Simulation summary

* Ba4HfO6 (R-3c), La substituting for Ba (6-fold site), 1 in 16: r2SCAN+D3(BJ) substitution energy -0.30 eV
* cubic MnO2 (Fd-3m, no. 227): hybrid DFT (HSE06) (remark: not the ground state) calculated widest gap near the Fermi level 3.083 eV, calculated gap between filled and empty levels 3.083 eV, largest spin moment on one atom 2.825 μB; vs lab value: MnO2 (P42/mnm): ordered moment = 2.34 μB (for Mn); MnO2 (β, P42/mnm): band gap = 0.26 eV
* Ga2Al2AsSb3 (Cm), (010) surface, 8.5 Å film: DFT (PBEsol) calculated band gap 0.67 eV
* monoclinic MgCd2O3 (010) (Cc, no. 9), 5.2 Å thin film: HISS calculated smallest direct gap 3.460 eV
* MgMoF6 (C2/m), sheet, 1 layer: HSE06+D3 electron affinity 5.46 eV
* SnPtS2Se2 (C2), Ga substituting for Sn, 12.5% Ga: DFT (r2SCAN) lattice constant a 8.364 Å, lattice constant b 8.564 Å, lattice constant c 5.016 Å, mean distance from the doped site to its 6 nearest neighbours 2.905 Å, change in volume per atom -1.510 %
* cubic Ba2UMnO6 (Fm-3m, no. 225): DFT (PBEsol) net moment 0.50 μB/atom
* tetragonal BaSr3CaZn (I4/mmm, no. 139): PET-OMat-S (machine-learned potential) transverse speed of sound in a polycrystal 1.670 km/s, elastic Debye temperature 154.4 K
* cubic K2VBr6 (111) (Fm-3m, no. 225), 11.7 Å thin film: DFT (r2SCAN) largest spin moment on one atom 1.166 μB
* rhombohedral Mg2InCr3S8 (R-3m, no. 166), Cr-site vanadium, substitution level 1/6: DFT (PBEsol) (remark: not the ground state) net spin moment of the cell 17 μB, largest spin moment on one atom 2.795 μB
* hexagonal SrNi2Mg3 (P6/mmm, no. 191): PET-OMat-S (machine-learned potential) bulk modulus 49 GPa
* monoclinic Ga6Se5S (Cm, no. 8), 2D form, 1 monolayer: DFT-LDA (remark: doubtful) ionization energy 6.08 eV